Simulation summary

With r2SCAN+D3(BJ), we obtain for an In_Mo center in hexagonal NbMoSe4 in P-6m2 (substituted fraction x = 1/4) a lattice parameter a of 3.458 Å, a c lattice constant of 12.80 Å, a mean dopant-site bond length (CN = 6) of 2.698 Å and a per-atom volume change ΔV/V0 of 4.015 %. With PBE, we obtain for a Ga_Ge center in trigonal GeSi2 in P-3m1 (substituted fraction x = 1/8) a lattice parameter a of 3.935 Å, a c lattice constant of 9.664 Å, a mean dopant-site bond length (CN = 4) of 2.438 Å and a per-atom volume change ΔV/V0 of 0.243 %. With r²SCAN, we obtain for proustite (silver thioarsenite) a lattice parameter a of 10.72 Å and a c lattice constant of 9.150 Å. Experimentally, it has a = 10.825, c = 8.704 Å (300 K, diffraction). Calculations on hexagonal palladium silicide with PBEsol yield a lattice parameter a of 6.468 Å and a c lattice constant of 3.449 Å. As measured, Pd2Si (P-62m) has a = 6.5 Å (Fe2P type). Calculations on an I_S center in O3-type sodium chromium disulfide (substituted fraction x = 1/14) with r²SCAN yield a lattice parameter a of 3.631 Å, a c lattice constant of 19.53 Å, a mean dopant-site bond length (CN = 3) of 2.824 Å and a per-atom volume change ΔV/V0 of 4.021 %. Calculations on cubic ordered In0.0625Ga0.9375Sb in I-43m with PBE yield a lattice parameter a of 12.49 Å. With PBE, we obtain for a Ti_V center in cubic VCoSi in F-43m (12.5% Ti-doped) a lattice parameter a of 5.435 Å, a mean dopant-site bond length (CN = 4) of 2.400 Å and a per-atom volume change ΔV/V0 of 1.009 %. With r²SCAN, we obtain for rhombohedral ordered In0.5Ga0.5AlO3 in R3 a lattice parameter a of 4.997 Å and a c lattice constant of 13.56 Å. With PBE, we obtain for an As_O center (site 2 of 4) in monoclinic aluminum niobate in C2/m (substituted fraction x = 1/32) a lattice parameter a of 12.21 Å, a b-axis length of 3.861 Å, a c lattice constant of 6.565 Å, a mean dopant-site bond length (CN = 4) of 2.515 Å and a per-atom volume change ΔV/V0 of 1.860 %. Calculations on a Sb_Ir center in rutile iridium oxide (25% Sb-doped) with PBEsol yield a lattice parameter a of 4.549 Å, a c lattice constant of 3.177 Å, a mean dopant-site bond length (CN = 6) of 2.017 Å and a per-atom volume change ΔV/V0 of 3.809 %. Calculations on a Ta_Nb center in orthorhombic NbW2Mo in Pmmm (12.5% Ta-doped) with PBEsol yield a lattice parameter a of 3.169 Å, a b-axis length of 4.471 Å, a c lattice constant of 4.509 Å, a mean dopant-site bond length (CN = 8) of 2.751 Å and a per-atom volume change ΔV/V0 of -0.008 %. Calculations on VMoC2 in R-3m with PBEsol yield a lattice parameter a of 2.987 Å, a c lattice constant of 14.70 Å, a crystal density of 7.497 g/cm³, a mean nearest-neighbor separation of 2.097 Å and a minimum nearest-neighbour distance of 2.078 Å. Calculations on a Te_Br center in hexagonal RbSn2AsBr2 in P-6m2 (substituted fraction x = 1/8) with r²SCAN yield a lattice parameter a of 4.232 Å, a c lattice constant of 12.57 Å, a mean dopant-site bond length (CN = 6) of 3.367 Å and a per-atom volume change ΔV/V0 of 0.326 %. With LDA, we obtain for a P_Se center in orthorhombic CuGaSeTe in I212121 (substituted fraction x = 1/8) a lattice parameter a of 5.671 Å, a b-axis length of 5.690 Å, a c lattice constant of 11.44 Å, a mean dopant-site bond length (CN = 4) of 2.258 Å and a per-atom volume change ΔV/V0 of -1.017 %. Calculations on trigonal ordered Sn0.25Ge0.75 in P3m1 with r²SCAN yield a lattice parameter a of 4.146 Å and a c lattice constant of 13.86 Å. With PBE, we obtain for a Zr_Sc center in monoclinic YSc2AlN4 in C2/m (+1% biaxial strain in the (100) plane ({0001} of the parent hexagonal lattice), 12.5% Zr doping) a lattice parameter a of 10.59 Å, a b-axis length of 3.231 Å, a c lattice constant of 5.647 Å, a mean dopant-site bond length (CN = 6) of 2.259 Å and a per-atom volume change ΔV/V0 of 0.117 %. Calculations on trigonal NaS (sodium disulfide) in P31m with PBE yield a lattice parameter a of 7.671 Å and a c lattice constant of 5.383 Å. With PBEsol, we obtain for hexagonal ZrN (zirconium nitride) in P63/mmc a lattice parameter a of 3.164 Å, a c lattice constant of 5.440 Å, a crystal density of 7.409 g/cm³, a mean nearest-neighbor separation of 2.278 Å and a minimum nearest-neighbour distance of 2.278 Å. As measured, ZrN (fcc, Fm-3m) has a density of 7.09 g/cm³. With PBE, we obtain for TaWN2 in Pmc21 a lattice parameter a of 2.894 Å, a b-axis length of 5.827 Å, a c lattice constant of 5.051 Å, a crystal density of 15.32 g/cm³, a mean nearest-neighbor separation of 2.210 Å and a minimum nearest-neighbour distance of 2.202 Å. With PBEsol, we obtain for an In_Si center in monoclinic ordered Ge0.5Si0.5O2 in P21/c (16.7% In-doped) a lattice parameter a of 5.214 Å, a b-axis length of 4.372 Å, a c lattice constant of 5.221 Å, a mean dopant-site bond length (CN = 6) of 2.066 Å and a per-atom volume change ΔV/V0 of 5.063 %. Calculations on fcc potassium with PBEsol (remark: doubtful) yield a lattice parameter a of 6.571 Å, a mean nearest-neighbor separation of 4.647 Å and a K–neighbour distance averaged over the 12 closest atoms of 4.647 Å. Calculations on rhombohedral ordered AlAs0.5Sb0.5 in R3m with LDA yield a lattice parameter a of 4.148 Å, a c lattice constant of 20.37 Å, a crystal density of 4.114 g/cm³, a mean nearest-neighbor separation of 2.496 Å and a minimum nearest-neighbour distance of 2.446 Å. With PBEsol, we obtain for defect chalcopyrite cadmium indium telluride a lattice parameter a of 6.234 Å and a c lattice constant of 12.42 Å. Experimentally, it has a = 6.205, c = 12.401 Å (X-ray diffraction). With r²SCAN, we obtain for trigonal TiMo3CN3 in P3m1 a lattice parameter a of 2.876 Å and a c lattice constant of 11.21 Å. Calculations on tetragonal CeCu2Ge2 in I4/mmm with PBEsol yield a lattice parameter a of 4.110 Å, a c lattice constant of 10.03 Å, a crystal density of 8.086 g/cm³, a mean nearest-neighbor separation of 2.566 Å and a minimum nearest-neighbour distance of 2.419 Å. As measured, it has a = 4.17, c = 10.21 Å (X-ray powder diffraction at room temperature). With PBEsol, we obtain for Ni2GeSi in P21/m a lattice parameter a of 5.229 Å, a b-axis length of 3.371 Å, a c lattice constant of 5.664 Å, a crystal density of 7.256 g/cm³, a mean nearest-neighbor separation of 2.292 Å and an interaxial angle β in the conventional cell of 90.10 °. With PBE+D3(BJ), we obtain for vanadium incorporated on the Mo sublattice (site 3 of 3) in trigonal ordered W0.25Mo0.75S1.75Te0.25 in P3m1 (substituted fraction x = 1/9) a lattice parameter a of 3.189 Å, a c lattice constant of 24.50 Å, a mean dopant-site bond length (CN = 6) of 2.495 Å and a per-atom volume change ΔV/V0 of -0.555 %. Calculations on rhombohedral Si2CGe in R3m with PBE yield a lattice parameter a of 3.447 Å, a c lattice constant of 17.90 Å, a crystal density of 3.807 g/cm³, a mean nearest-neighbor separation of 2.044 Å and a minimum nearest-neighbour distance of 1.913 Å. Calculations on trigonal NbPtSSe3 in P3m1 with PBE+D3(BJ) yield a lattice parameter a of 3.567 Å and a c lattice constant of 11.15 Å. Calculations on Sn substituting for As (next to 3 Al and 1 Ga) in CuPt-ordered GaAlAs2 in R3m (1 in 14) with PBE yield a lattice parameter a of 4.089 Å, a c lattice constant of 20.12 Å, a mean dopant-site bond length (CN = 4) of 2.624 Å and a per-atom volume change ΔV/V0 of 2.091 %. Calculations on an Ag_Ru center (site 1 of 2) in hexagonal ordered W0.5Mo0.5Ru3 in P-6m2 (5.56% Ag-doped) with r²SCAN yield a lattice parameter a of 5.486 Å, a c lattice constant of 4.354 Å, a mean dopant-site bond length (CN = 12) of 2.757 Å and a per-atom volume change ΔV/V0 of 0.765 %. Calculations on a Sb_S center (site 3 of 3) in trigonal HfSSe in P3m1 (substituted fraction x = 1/12) with PBE+D3(BJ) yield a lattice parameter a of 3.661 Å, a c lattice constant of 17.89 Å, a mean dopant-site bond length (CN = 3) of 2.909 Å and a per-atom volume change ΔV/V0 of 0.807 %.